Relaxed structures from a DFT study of 3C-SiC (F-43m) with Mg on 1.56% of the Si sites (7.6×10²⁰ cm⁻³); periodic array of neutral dopants, at the undoped r2SCAN lattice

They can include metastable forms, forms that only their symmetry keeps from distorting, and reference structures, such as a clean host or a free molecule. Many lattices were held, and may come from another functional.

A doped cell (64 C, 1 Mg and 63 Si atoms, net moment 2 μB), relaxed in r2SCAN on the undoped crystal's lattice:
128
Lattice="0 8.7134 8.7134 8.7134 0 8.7134 8.7134 8.7134 0" pbc="T T T"
Mg 0 0 0
Si 2.19 2.19 0.002
Si 6.523 6.523 0.002
C 3.282 3.282 1.092
C 5.431 5.431 1.092
C 1.21 1.21 1.21
C 7.503 7.503 1.21
Si 2.19 0.002 2.19
Si 0.002 2.19 2.19
Si 4.358 2.179 2.179
Si 2.179 4.358 2.179
Si 6.534 4.355 2.179
Si 4.355 6.534 2.179
Si 8.712 6.523 2.19
Si 6.523 8.712 2.19
C 3.282 1.092 3.282
C 1.092 3.282 3.282
C 5.445 3.268 3.268
C 3.268 5.445 3.268
C 7.621 5.431 3.282
C 5.431 7.621 3.282
C 9.804 7.623 3.27
C 7.623 9.804 3.27
Si 2.179 2.179 4.358
Si 6.534 2.179 4.355
Si 4.357 4.357 4.357
Si 2.179 6.534 4.355
Si 6.534 6.534 4.358
Si 10.892 6.534 4.357
Si 8.713 8.713 4.355
Si 6.534 10.892 4.357
C 5.431 1.092 5.431
C 3.268 3.268 5.445
C 7.621 3.282 5.431
C 1.092 5.431 5.431
C 5.445 5.445 5.445
C 9.804 5.446 5.446
C 3.282 7.621 5.431
C 7.624 7.624 5.445
C 11.981 7.622 5.446
C 5.446 9.804 5.446
C 9.803 9.803 5.445
C 7.622 11.981 5.446
Si 6.523 0.002 6.523
Si 4.355 2.179 6.534
Si 8.712 2.19 6.523
Si 2.179 4.355 6.534
Si 6.534 4.358 6.534
Si 10.892 4.357 6.534
Si 0.002 6.523 6.523
Si 4.358 6.534 6.534
Si 8.713 6.534 6.534
Si 13.07 6.534 6.534
Si 2.19 8.712 6.523
Si 6.534 8.713 6.534
Si 10.892 8.713 6.534
Si 4.357 10.892 6.534
Si 8.713 10.892 6.534
Si 6.534 13.07 6.534
C 7.503 1.21 7.503
C 1.21 7.503 7.503
C 5.431 3.282 7.621
C 9.804 3.27 7.623
C 3.282 5.431 7.621
C 7.624 5.445 7.624
C 11.981 5.446 7.622
C 5.445 7.624 7.624
C 9.803 7.624 7.624
C 14.157 7.623 7.623
C 3.27 9.804 7.623
C 7.624 9.803 7.624
C 11.981 9.803 7.624
C 5.446 11.981 7.622
C 9.803 11.981 7.624
C 7.623 14.157 7.623
Si 6.523 2.19 8.712
Si 8.713 4.355 8.713
Si 2.19 6.523 8.712
Si 6.534 6.534 8.713
Si 10.892 6.534 8.713
Si 4.355 8.713 8.713
Si 8.713 8.713 8.713
Si 13.071 8.713 8.713
Si 6.534 10.892 8.713
Si 10.892 10.892 8.713
Si 8.713 13.071 8.713
Si 13.07 13.07 8.719
C 7.623 3.27 9.804
C 5.446 5.446 9.804
C 9.803 5.445 9.803
C 3.27 7.623 9.804
C 7.624 7.624 9.803
C 11.981 7.624 9.803
C 5.445 9.803 9.803
C 9.803 9.803 9.803
C 14.157 9.804 9.804
C 7.624 11.981 9.803
C 11.981 11.981 9.804
C 9.804 14.157 9.804
Si 6.534 4.357 10.892
Si 4.357 6.534 10.892
Si 8.713 6.534 10.892
Si 6.534 8.713 10.892
Si 10.892 8.713 10.892
Si 8.713 10.892 10.892
Si 13.07 10.892 10.892
Si 10.892 13.07 10.892
C 7.622 5.446 11.981
C 5.446 7.622 11.981
C 9.803 7.624 11.981
C 7.624 9.803 11.981
C 11.981 9.804 11.981
C 9.804 11.981 11.981
C 14.159 11.981 11.981
C 11.981 14.159 11.981
Si 6.534 6.534 13.07
Si 8.713 8.713 13.071
Si 13.07 8.719 13.07
Si 10.892 10.892 13.07
Si 8.719 13.07 13.07
Si 13.07 13.07 13.07
Si 17.421 13.07 13.07
Si 13.07 17.421 13.07
C 7.623 7.623 14.157
C 9.804 9.804 14.157
C 11.981 11.981 14.159
C 14.159 14.159 14.159
Si 13.07 13.07 17.421
